DFT results

- tetragonal MgLaCu2Al (#119): PET-OMat-S (machine-learned potential) lowest optical phonon at the zone centre (negative if imaginary) 98.78 cm⁻¹
- TaO2 (P21/c): DFT-r2SCAN calculated smallest direct gap 0.700 eV; vs experiment: TaO2 (P42/mnm): band gap 0.3 eV (film, spectroscopic ellipsometry)
- monoclinic ordered CaS0.8Se0.2 (#12): DFT-r2SCAN (remark: doubtful) electron effective mass 0.42 electron masses
- monoclinic Sn2Se3 (tin sesquiselenide) (#9), neutral missing Sn atom (4-fold site), periodic cell with 30 atoms: DFT-r2SCAN mean outward shift of the defect site's first shell of neighbours -0.377 Å, largest shift of a host atom 1.464 Å